Q: What does r²SCAN+rVV10 give for Rb2BaCrI6 (P21/c)?
A: The formation energy is -1.44 eV per atom.

Task: estimate the r²SCAN+rVV10 result for HgLi₃Se₃Tl (P222₁).
Answer: formation energy -0.90 eV per atom

Q: What does r2SCAN give for GaRh₃Y₂ (R3̄m)?
A: The formation energy is -0.90 eV per atom.

Q: What does r²SCAN+rVV10 give for AsCaSr (I4/mmm)?
A: The formation energy is -1.16 eV per atom.

Task: estimate the r2SCAN result for Ag2Cu7O8 (Cmm2).
Answer: formation energy -0.61 eV per atom

Task: estimate the PBE result for EuTe₂ (europium ditelluride) (Pnma).
Answer: formation energy -1.15 eV per atom

Task: estimate the PBE result for wurtzite manganese(II) oxide.
Answer: formation energy -1.36 eV per atom
Measurements on MnO (Fm-3m) find a formation enthalpy of -385.2 kJ/mol (powder, tabulated thermochemical value).

Q: What does r2SCAN give for B₄Sc₃Zn (P6̄m2)?
A: The formation energy is -0.69 eV per atom.

Q: What does r²SCAN+D4 give for AgHgIS (P2₁2₁2₁)?
A: The formation energy is -0.28 eV per atom.

Q: What does r²SCAN+rVV10 give for CrScSnV (F4̄3m)?
A: The formation energy is -0.34 eV per atom.

Q: What does r²SCAN+U give for NaCo3O4 (I-42m)?
A: The formation energy is -1.30 eV per atom.

Q: What does PBE0 give for beta-F₆Na₂Th?
A: The formation energy is -3.72 eV per atom.